DFT results

Task: estimate the r2SCAN+rVV10 result for CuS (copper(II) sulphide) (space group P-6m2, No. 187).
Answer: average volume per atom 16.6 Å³ per atom
Measurements on CuS (P63/mmc) find a volume of 16.82 Å³/atom (55 K, diffraction).

Task: estimate the r2SCAN+rVV10 result for BaPb4Se5 (space group I4/m, No. 87).
Answer: average volume per atom 30.5 Å³ per atom

Q: What does r2SCAN give for YPtPb (space group P-62m, No. 189)?
A: The average volume per atom is 22.7 Å³ per atom.

Q: What does r2SCAN give for KB3N3F (space group P-6, No. 174)?
A: The average volume per atom is 13.1 Å³ per atom.

Q: What does r2SCAN give for ThUBe26 (space group F432, No. 209)?
A: The average volume per atom is 9.7 Å³ per atom.

Task: estimate the r2SCAN result for Zr3NbC2N2 (space group R-3m, No. 166).
Answer: average volume per atom 12.1 Å³ per atom

Q: What does r2SCAN give for Ba2Nb3VO12 (space group P1, No. 1)?
A: The average volume per atom is 13.6 Å³ per atom.

Q: What does r2SCAN give for GaSbO4 (gallium antimonate) (space group Pnc2, No. 30)?
A: The average volume per atom is 10.6 Å³ per atom.